vdW-DF-cx gives a two-dimensional crystal of SnGeS2Se2 (Pm) (3-layer-thick film) (remark: doubtful) a valence band maximum below the vacuum level of 5.60 eV.
r2SCAN gives the (100) surface plane of zirconium platinum germanide ZrPtGe2 (Pmn2_1) (4.1 Å thick layer) a surface formation energy of 1.18 J/m^2.
revPBE predicts that the neutral Si vacancy (4-fold site) in γ-silicon nitride (supercell size: 28 atoms) has a calculated max. energy gap near EF of 2.126 eV and a calculated gap between the highest occupied and lowest unoccupied levels of 0.689 eV. As measured, undoped Si3N4 (cubic spinel, Fd-3m) has a band gap of 4.8 eV (powder, soft X-ray absorption and emission spectroscopy).
r2SCAN predicts that Si-site Al in YScSi2O7 (C2) (on 1 of 6 sublattice sites) has a total magnetization of the cell of 1 μB and a maximum site-projected spin moment of 0.541 μB.
LAK gives Bi substituting for Ge in PtGe2 (Pnnm) (1 in 16) a DOS within ~0.4 eV of EF of 0.314 states/eV per atom.
PBE+D3(BJ) gives a sheet of TaMoSe2S2 (Cm) (2 layers) a cleavage energy of 0.64 J/m^2.
PBEsol predicts that the 2H-aluminum nitride (10-10) surface (16.2 Å thick layer) has an average nearest-neighbor distance of 1.862 Å, a vertical distance between the film's topmost and bottommost nuclei of 14.35 Å and a shortest interatomic distance d_min of 1.774 Å.
RPBE predicts that Al5PAs4 (Imm2) has a hole effective mass mh* harmonically averaged over directions of 0.261 m₀.
PBE gives the (001) surface of BaNi2As2 (C2/m) (11.7 Å film) (remark: doubtful: it includes the strain energy of another functional's geometry) a surface formation energy of 0.56 J/m^2.
PBE gives a neutral S vacancy (next to 4 Cd) in MgCd5S3Te3 (Pm) (24-atom cell, from the pure elements) an E_form of 2.62 eV.
HSE03 predicts that Ge3Si5 (Pm) has a calculated max. energy gap near EF of 0.863 eV and a calculated gap between the highest occupied and lowest unoccupied levels of 0.863 eV.
rSCAN gives N-site S (site 1 of 3) in Hf3CN2 (P2/m) (on 1 of 8 sublattice sites) (remark: doubtful: it includes the strain energy of another functional's geometry) a ΔE_sub of 2.72 eV.